Task: estimate the HSE result for Ge$_{2}$PtSr [R$\bar{3}$m].
Answer: calculated band gap 0.00 eV

Q: What does r²SCANh give for Bi$_{2}$O$_{6}$Ra [P$\bar{3}$1m] (in the unit cell of RaSb$_{2}$O$_{6}$)?
A: The calculated band gap is 3.20 eV.

Q: What does r²SCAN50 give for NaPb$_{2}$S$_{4}$Y [P2/m]?
A: The calculated band gap is 3.98 eV.

Task: estimate the GGA-PBEsol result for BCeIr$_{3}$ [Pm$\bar{3}$m] (-2.4% biaxial strain in (001), no Poisson relaxation).
Answer: calculated band gap 0.00 eV

Q: What does GLLB-SC give for cubic perovskite BZO ((110) plane strained biaxially by -2%)?
A: The calculated band gap is 6.07 eV.
Measurements on unstrained BaZrO3 (perovskite, Pm-3m) find a band gap of 5.0 eV (powder, optical spectroscopy).

Q: What does HSEsol+SOC give for NbPd$_{6}$Ta [P$\bar{6}$m2] ((11$\bar{2}$0) plane strained biaxially by -1%)?
A: The calculated band gap is 0.00 eV.

Q: What does HSE give for CdPb$_{2}$S$_{6}$Sn$_{3}$ [C2/m]?
A: The calculated band gap is 0.72 eV.

Q: What does rMS-RPBEl give for BaNbS$_{3}$ [Pm$\bar{3}$m]?
A: The calculated band gap is 0.00 eV.

Task: estimate the MS2 result for SeSnTeTl$_{2}$ [P2$_{1}$/m].
Answer: calculated band gap 0.46 eV

Task: estimate the PBEsol+SOC result for CrAu2 [I4/mmm].
Answer: calculated band gap 0.00 eV

Task: estimate the GW (G₀W₀@PBEsol) result for BiGe$_{2}$ScTe$_{5}$ [P3m1] (-3% biaxial strain in (0001), no Poisson relaxation).
Answer: calculated band gap 0.58 eV

Q: What does HSE06+D3(BJ) give for Bi3InS6 [R-3m] (R-3m order with 17% unlike pairs)?
A: The calculated band gap is 1.41 eV.

Q: What does GW (G₀W₀@r²SCAN) give for SbAlCl6 [C2/m] (+0.5% equibiaxial strain in (010))?
A: The calculated band gap is 6.10 eV.

Task: estimate the HSE result for GaInPAs [Pmm2].
Answer: calculated band gap 1.13 eV

Q: What does GGA-PBEsol give for Ba$_{2}$BiNbO$_{6}$ [P$\bar{1}$]?
A: The calculated band gap is 1.98 eV.
In the lab, Ba2BiNbO6 (double perovskite, R-3) shows a band gap of 2.8 eV (film, 300 K, UV-vis-NIR absorption).

Task: estimate the rMGGAC result for Ni2SSe [I-4m2].
Answer: calculated band gap 0.00 eV

Q: What does mBEEF give for NbPdSi [Pnma] ((001) plane strained biaxially by +2%)?
A: The calculated band gap is 0.00 eV.

Q: What does GGA-PBEsol give for AgF$_{4}$Y [P4/mmm]?
A: The calculated band gap is 2.52 eV.

Q: What does r²SCAN give for Hg$_{3}$Mg$_{2}$Te$_{5}$ [I$\bar{4}$m2] ((001) plane strained biaxially by +1.6%)?
A: The calculated band gap is 0.63 eV.

Q: What does HSE give for ClH$_{2}$KO [Pmma]?
A: The calculated band gap is 6.41 eV.

Q: What does MS-B86bl give for Ag$_{2}$AlH$_{6}$Na [Fm$\bar{3}$m]?
A: The calculated band gap is 0.82 eV.

Q: What does PBEsol+D3(BJ) give for C$_{21}$H$_{12}$OTe$_{2}$ [P2/c] (remark: doubtful: the cells may differ in a second way, such as a distortion that only some of them made, so their differences needn't come from the stated change)?
A: The calculated band gap is 0.59 eV.

Task: estimate the HSE result for TaPdNi2 [P4/mmm] (on the lattice of TaFeNi2).
Answer: calculated band gap 0.00 eV

Q: What does HSE give for O$_{8}$TiZr$_{3}$ [P$\bar{4}$3m] ((001) plane strained biaxially by -1.2%)?
A: The calculated band gap is 5.21 eV.